First-principles data

Task: estimate the DFT (PBE) result for a neutral vacant tantalum site (VTa) in TiTaAlC [P-3m1] (32-site supercell).
Answer: mean density of states in a window of roughly ±0.4 eV centred on EF 0.376 states/eV per atom

Q: What does DFT-LDA give for Bi substituting for S (site 2 of 2) in WSeS [P-6m2] (1 in 12) (remark: doubtful: it includes the strain energy of another functional's geometry)?
A: The substitutional energy is 3.01 eV.

Q: What does DFT (PBE) give for a neutral vacant sulfur site (VS) in a sheet of GaS (gallium(II) sulfide) (36-atom simulation cell, Ga-rich chemical potentials)?
A: The ΔEf is 1.42 eV.

Task: estimate the HSE06 hybrid DFT result for a 2D form of TeCrO₆ [Pm] (N = 2 layers) (remark: doubtful).
Answer: theoretical bandgap 1.72 eV

Q: What does r2SCAN+D3(BJ) give for a sheet of SbAsP2 [P1] (1 layer) (remark: doubtful: it includes the strain energy of another functional's geometry)?
A: The ΔHf is 0.24 eV/atom.

Q: What does MACE-MPA-0 (machine-learned potential) give for a Ni₂TlS₂(100) slab [I4/mmm] (7.4 Å thick film)?
A: The surface energy σ is 0.12 J/m^2.

Q: What does DFT-LDA give for Mo₄S₅Te₂Se [Pm]?
A: The energy relative to the composition-weighted average of Mo₄S₅Se₃ and Mo₄S₅Te₃ in their Pm forms is -10.56 meV per atom.

Q: What does DFT (PBE) give for Sc3InO6 [R3]?
A: The lattice constant a is 5.418 angstrom and the lattice parameter c is 14.51 angstrom.

Task: estimate the r2SCAN meta-GGA result for an AuTlSe₂(100) slab [I-4m2] (9.1 Å thick film) (remark: doubtful: the cells may differ in a second way, such as a distortion that only some of them made, so their differences needn't come from the stated change).
Answer: mean density of states in a window of roughly ±0.2 eV centred on EF 0.363 states/eV per atom

Task: estimate the r2SCAN meta-GGA result for Al₁₂SbP₃As₈ [Cm] (remark: doubtful: it includes the strain energy of another functional's geometry).
Answer: energy relative to the composition-weighted average of Al₃PAs₂ and Al₃SbAs₂ in their Imm2 forms 7.043 meV per atom

Q: What does DFT (PBE) give for copper substituting for calcium (CuCa) (site 3 of 3) in rhombohedral alite (tricalcium silicate) (1/9 substitution)?
A: The lattice constant a is 7.151 angstrom, the lattice parameter c is 25.04 angstrom, the ⟨dNN⟩ (dopant site, 6-fold coordination) is 2.319 angstrom and the change in average atomic volume is -1.628 %.

Q: What does DFT (PBEsol) give for a hcp thallium(0001) slab (13.9 Å thick film)?
A: The mean density of states in a window of roughly ±0.2 eV centred on EF is 0.529 states/eV per atom.

Q: What does DFT (PBE) give for CoFe [Imma]?
A: The lattice constant a is 2.833 angstrom, the b lattice parameter is 4.014 angstrom, the lattice parameter c is 8.068 angstrom, the density is 8.309 g/cm³, the mean distance to the closest neighbouring atom is 2.452 angstrom and the separation of the closest pair of atoms is 2.452 angstrom.
Measurements on CoFe (phase not stated) find a density of 8031 kg/m³.

Task: estimate the DFT-LDA result for a neutral vacant aluminum site (VAl) (3-fold site) in Al₂Se₃ (aluminum selenide) [R3] (30-atom simulation cell, Al-rich chemical potentials) (remark: doubtful: it includes the strain energy of another functional's geometry).
Answer: ΔEf 2.22 eV

Task: estimate the r2SCAN meta-GGA result for the (0001) surface of V3S4 [P63/m] (4.8 Å film).
Answer: surface energy σ 0.95 J/m^2

Task: estimate the SevenNet-0 (machine-learned potential) result for Na₄CuPdF₈ [P-1].
Answer: incompressibility 36 GPa

Q: What does DFT (PBE) give for the (010) surface of IrPd2NiGe2 [P21/m] (5.7 Å film)?
A: The work function is 4.81 eV.

Task: estimate the DFT (PBE) result for a WMoN(110) slab [P2/m] (9.9 Å thick film).
Answer: mean density of states in a window of roughly ±0.2 eV centred on EF 0.595 states/eV per atom

Task: estimate the DFT (PBEsol) result for the (010) surface of NiAl₃ (nickel trialuminide) [C2/m] (8.3 Å thick film).
Answer: mean distance to the closest neighbouring atom 2.531 angstrom, film thickness (nucleus to nucleus) 7.191 angstrom and separation of the closest pair of atoms 2.400 angstrom

Q: What does HSE06@PBE give for a monoclinic zirconia(010) slab [P2₁/c] (10.4 Å thick film)?
A: The electron affinity is 1.31 eV.
In experiments on ZrO2 (phase not stated), the electron affinity is 2.4 eV.

Task: estimate the SevenNet-l3i5 (machine-learned potential) result for Ga₃PAsSb [P3m1].
Answer: Hill shear modulus 28.49 GPa, E_VRH 73.81 GPa, c11 103.1 GPa, c12 43.49 GPa, c13 36.37 GPa and c33 102.3 GPa

Task: estimate the DFT-LDA result for the (100) surface of Ga2S2Se [Imm2] (3.7 Å film).
Answer: ionization potential (IP) 6.06 eV

Task: estimate the DFT (PBEsol) result for the (110) surface of rutile TiO2 [P42/mnm] (16.2 Å film).
Answer: ionization potential (IP) 7.34 eV
In experiments on the (110) surface of TiO2 (P42/mnm), the ionisation energy is 8.2 eV ((110) face).

Q: What does HSEsol give for a CuPt-ordered GaP₀.₅As₀.₅(11-20) slab (7.8 Å thick film)?
A: The theoretical bandgap is 1.68 eV.
When bulk GaP0.5As0.5 (alloy, F-43m) is measured, the band gap is 2.0 eV (300 K).

Task: estimate the DFT (PBEsol) result for an ordered Hf₀.₅Zr₀.₅O₂(010) slab [Pc] (15.1 Å thick film).
Answer: surface energy σ 1.90 J/m^2

Q: What does DFT (PBEsol) give for ScAlB₁₀N₁₂ [Imm2] (remark: doubtful: it includes the strain energy of another functional's geometry)?
A: The ΔHf is -1.08 eV/atom.

Task: estimate the DFT (PBEsol) result for MgZnCd₄O₆ [C2].
Answer: energy relative to the composition-weighted average of MgZn₅O₆ and MgCd₅O₆ in their C2 forms 6.704 meV per atom

Task: estimate the DFT (PBEsol) result for an ordered KCl₀.₆Br₀.₄(100) slab [Immm] (4.5 Å thick film).
Answer: theoretical minimum direct band gap 4.433 eV

Q: What does SevenNet-l3i5 (machine-learned potential) give for antimony substituting for tellurium (SbTe) (site 2 of 5) in Ga₇Te₁₀ [R32] (1/20 substitution)?
A: The substitutional energy is 0.08 eV.

Q: What does r2SCAN meta-GGA give for the (010) surface of AlBP2 [Cm] (8.3 Å film) (remark: doubtful: it includes the strain energy of another functional's geometry)?
A: The surface energy σ is 0.81 J/m^2.

Q: What does RPBE give for the (10-11) surface of AlB₂ (aluminum diboride) [P6/mmm] (12.2 Å thick film)?
A: The mean density of states in a window of roughly ±0.2 eV centred on EF is 0.108 states/eV per atom.

Task: estimate the PET-OMat-S (machine-learned potential) result for a neutral vacant copper site (VCu) in Li₂CuS₂ [Pmm2] (relative to the pure elements, supercell of 30 atoms).
Answer: ΔEf 1.72 eV